Sn3AgHf5 (P63/mcm, #193), neutral Hf antisite on the Ag site, 36-atom host supercell, chemical potentials taken from the elemental phases
functional: DFT-PBEsol
defect formation energy: 1.02 eV

Co3Sc6As2P (C2, #5)
functional: SevenNet-0 (machine-learned potential)
G_VRH: 26.50 GPa
Hill-averaged Young's modulus: 73.24 GPa
highest phonon frequency at q = 0 for the cell used in the calculation: 249.8 1/cm
alloy formation enthalpy from the Amm2 parent compounds Sc2CoAs and Sc2CoP: 4.539 meV atom⁻¹
ν_VRH: 0.382
aggregate compressional wave velocity VP: 5.254 km s⁻¹

InNi3C (R-3m, #166)
functional: DFT-PBEsol
density of states within about 0.4 eV of the Fermi energy: 0.504 states/eV per atom

Ga3Nb3Ti7Sb3 (P-62m, #189), neutral Sb vacancy defect, 32 atoms per supercell
functional: HSEsol
remark: doubtful: the average over energy may be far from the value at the Fermi level itself, and can even change the other way
density of states within about 0.4 eV of the Fermi energy: 0.589 states/eV per atom

FeTaB4 (P6/mmm, #191)
functional: DFT-PBEsol
density of states within about 0.2 eV of the Fermi energy: 0.361 states/eV per atom
G_VRH: 206.9 GPa
Hill-averaged Young's modulus: 511.5 GPa
elastic stiffness coefficient c11: 657.6 GPa
elastic stiffness coefficient c12: 199.4 GPa
elastic stiffness coefficient c13: 188.2 GPa

Ga3RhSc3Si2(10-10) slab (P-62m, #189), film 5.7 angstroms in thickness
functional: PET-OMat-S (machine-learned potential)
surface formation energy: 1.29 J m⁻²

Ni2CoIrSc4(11-20) slab (R-3m, #166), film 11.1 angstroms in thickness
functional: hybrid DFT (HSE06)
density of states within about 0.2 eV of the Fermi energy: 0.474 states/eV per atom

HgCd2Mg3S6 (Cm, #8), neutral S vacancy defect (site 2 of 6), 36-atom host supercell, chemical potentials taken from the elemental phases
functional: hybrid DFT (HSE06)
remark: doubtful: it includes the strain energy of another functional's geometry
defect formation energy: 2.39 eV

Sc5Co4Pd (P4/mmm), (110) surface, 8.7 Å film
functional: PET-OMat-S (machine-learned potential)
surface formation energy: 1.43 J m⁻²

AgRh2Se4 (I41/amd, #141), neutral Rh antisite on the Ag site, 28 atoms per supercell
functional: hybrid DFT (HSE06)
density of states within about 0.4 eV of the Fermi energy: 0.329 states/eV per atom

monoclinic TaBiBa2O6, Nb-for-Bi substitution, site fraction 1/4
functional: DFT (r2SCAN)
calculated largest energy gap near the Fermi level: 1.398 eV
calculated electronic gap between occupied and empty levels: 0.280 eV
measured: TaBiBa2O6 (R-3): band gap = 3.2 eV (film, 40 nm, optical absorption)

Zr5Sb3S (P-31m, #162), neutral S vacancy defect, 54-atom host supercell, chemical potentials taken from the elemental phases
functional: hybrid DFT (HSE06)
remark: doubtful: it includes the strain energy of another functional's geometry
defect formation energy: 2.32 eV

Hg2CuTi-type CoMn2Ge, Pb-for-Co substitution, site fraction 1/8
functional: DFT-PBEsol
remark: doubtful
density of states within about 0.4 eV of the Fermi energy: 0.885 states/eV per atom

LiTaCoAl (F-43m), neutral Ta vacancy, 32-atom cell
functional: rev-vdW-DF2
remark: doubtful
total magnetic moment per cell: 1 μ_B
largest local spin magnetic moment μ_spin: 0.095 μ_B

GaNb2Ti2C3 (P63/mmc, #194), Mn-for-Ti substitution, with 25% manganese
functional: r2SCAN+rVV10
density of states within about 0.4 eV of the Fermi energy: 0.387 states/eV per atom
spin polarization near EF: -5.76 %
total magnetic moment per cell: 1.76 μ_B
largest local spin magnetic moment μ_spin: 2.174 μ_B

RuPu(110) slab (Pm-3m, #221), film 14.1 angstroms in thickness
functional: DFT-PBEsol
remark: doubtful
surface formation energy: 1.35 J m⁻²